Crystal	Space group	Theory	Cell volume per atom [A^3/atom]	experiment
2H-copper indium oxide	-	hybrid DFT (HSE06)	13.7	CuInO2 (R-3m): volume = 13.60 Å³/atom (diffraction)
monoclinic LiMgCo2O4	P2/m, #10	r²SCAN+U	9.2	-
rhombohedral potassium hexafluoroarsenate	R-3, #148	hybrid DFT (HSE06)	15.1	volume = 14.17 Å³/atom (291 K, diffraction)
rhombohedral KMnVO4	R3c, #161	r²SCAN+U	17.5	KMnVO4 (P21/c): volume = 14.10 Å³/atom (293 K, diffraction)
tetragonal BaSr2TiS5	I4/mcm, #140	r²SCAN+rVV10	25.1	-
AgNiF3	P63/mmc	DFT (PBE)	13.9	-
spinel cadmium aluminate	-	r²SCANh	10.4	-
ScMgPt	Pnma	DFT (r2SCAN)	18.9	-